{"formula": "ordered Ni2Si0.5Ge0.5", "sg": "Pmn21, orthorhombic", "xc": "DFT-LDA", "N(E) within ~0.4 eV of EF [states/eV per atom]": 0.426}
{"formula": "C18H8N4O2", "sg": "C2/m", "experimental value": "volume = 10.04 Å³/atom (296 K, diffraction)", "xc": "rVV10", "V/N [Å^3/atom]": 9.6}
{"formula": "lead orthogermanate", "sg": "I4/mmm, tetragonal", "case": "at 16 GPa", "xc": "HSE", "effective mass of electrons [mₑ]": 0.26}
{"formula": "WCo", "sg": "Pmma, orthorhombic", "xc": "RPA@r²SCAN", "remark": "doubtful: it includes the strain energy of another functional's geometry", "ΔHf [eV per atom]": 0.15}